First-principles data

| Compound | Space group | Case | Method | Remark | Result | experimental value |
|---|---|---|---|---|---|---|
| SnZnS2 | Pm, monoclinic | - | mBJ | - | m_h* (harmonic average over directions) 0.553 m_e | - |
| LaNbS4 | I-4m2 | on the lattice of ErNbS4 | DFT (PBEsol) | - | average distance from each atom to its closest neighbor 2.424 Å; average of the 6 shortest interatomic distances from the La site 2.642 Å | - |
| V3O4 | Fd-3m | +2.4% biaxial strain in the (001) plane | AM05 | - | average DOS within approximately ±0.4 eV of the Fermi level 0.867 states/eV per atom; degree of spin polarisation around E_F 61.75 %; largest local spin magnetic moment μ_spin 2.179 μB | - |
| MoZrHfN3 | P3m1, trigonal | -2.4% (0001) biaxial strain | DFT-LDA | - | lattice parameter a 2.958 Å; lattice constant c 16.51 Å; density 10.83 g/cm³; average distance from each atom to its closest neighbor 2.158 Å; d_min(Zr–first shell) 2.196 Å; maximum distance from Zr to its first-shell neighbors 2.297 Å | - |
| vanadium dioxide | I41/amd, tetragonal | - | DFT (PBEsol) | - | average DOS within approximately ±0.2 eV of the Fermi level 0.652 states/eV per atom; degree of spin polarisation around E_F 99.17 %; largest local spin magnetic moment μ_spin 1.220 μB | - |
| InScO3 | R-3c | - | r2SCAN meta-GGA | - | calculated minimum direct band gap 2.519 eV | - |
| chalcopyrite AgAlS2 | I-42d | - | DFT (PBEsol) | - | calculated minimum direct band gap 1.786 eV | band gap = 3.13 eV (chalcopyrite) |
| C4Si | R-3m, rhombohedral | - | AM05 | - | average volume per atom 8 Å3/atom | - |
| SnTiBa2O6 | Pmm2, orthorhombic | at p = 9 GPa | DFT (PBE) | - | lattice parameter a 4.041 Å; lattice constant b 8.040 Å; lattice constant c 4.075 Å; density 6.739 g/cm³; average distance from each atom to its closest neighbor 2.129 Å; d_min(Sn–first shell) 2.020 Å | - |
| Cd6ZnSTe6 | Cm | - | DFT (PBEsol) | - | ΔH_f -0.4 eV atom⁻¹ | - |
| forsterite (magnesium orthosilicate) | - | at p = 3 GPa | DFT (PBEsol) | - | average volume per atom 10 Å3/atom | Mg2SiO4 (Pnma) at ambient pressure: volume = 10.37 Å³/atom (295 K, diffraction) |
| InGa5N6 | Cm | - | GFN1-xTB (tight binding) | - | average volume per atom 14 Å3/atom | - |
| NiPtCoFe | Pmmm, orthorhombic | -1.6% (001) biaxial strain | DFT (PBE) | - | magnetic moment 1.4 μB per atom | unstrained NiPtCoFe (alloy, Fm-3m): saturation moment per atom = 1.452 μB (50 K, isothermal magnetization) |
| TiZrHf2O8 | I-42m, tetragonal | ε_[110] = +2%, uniaxial | HSE06 hybrid DFT | - | calculated minimum direct band gap 5.130 eV | - |
| Ta3SbO10 | Pm, monoclinic | - | SCAN | - | m_h* (harmonic average over directions) 2.286 m_e | - |
| ZnMgO2 | P3m1, trigonal | -1.5% (0001) biaxial strain | PET-MAD-S 1.6 (machine-learned potential) | - | average volume per atom 12 Å3/atom | - |
| HfSnS4 | P-3m1, trigonal | same cell size and shape as SnPtS4 | PBE+D3(BJ) | - | average distance from each atom to its closest neighbor 2.538 Å; average of the 6 shortest interatomic distances from the Hf site 2.526 Å | - |
| manganese(II) sulfide | Cmc21, orthorhombic | - | DFT (PBE) | - | largest local spin magnetic moment μ_spin 3.813 μB | MnS (α, Fm-3m): ordered moment = 5 μB (for Mn, 4.2 K) |
| GeBi2Ga2Te7 | P3m1, trigonal | at p = 1.5 GPa | DFT-LDA | doubtful: the average over energy may be far from the value at the Fermi level itself, and can even change the other way | average DOS within approximately ±0.4 eV of the Fermi level 0.351 states/eV per atom | - |
| VTiO4 | Pmmm, orthorhombic | -1% (001) biaxial strain | DFT (PBE) | - | lattice parameter a 2.881 Å; lattice constant b 6.469 Å; lattice constant c 6.567 Å; density 4.418 g/cm³; average distance from each atom to its closest neighbor 1.930 Å; d_min(Ti–first shell) 1.921 Å | - |
| Ti3WO8 | C222, orthorhombic | - | SevenNet-0 (machine-learned potential) | - | bulk modulus B_0 162 GPa | - |
| Ge3SSe2 | Immm, orthorhombic | - | PET-OMat-S (machine-learned potential) | - | ΔH_f -0.2 eV atom⁻¹ | - |
| hafnium diselenide | - | atomically thin sheet, both in-plane lattice constants changed by +1% | DFT (PBEsol) | - | VBM depth below vacuum 5.6 eV | - |
| SnTi2PbO6 | P4/mmm, tetragonal | at p = 4.5 GPa | TPSS | doubtful | electron band mass 0.65 m_e | - |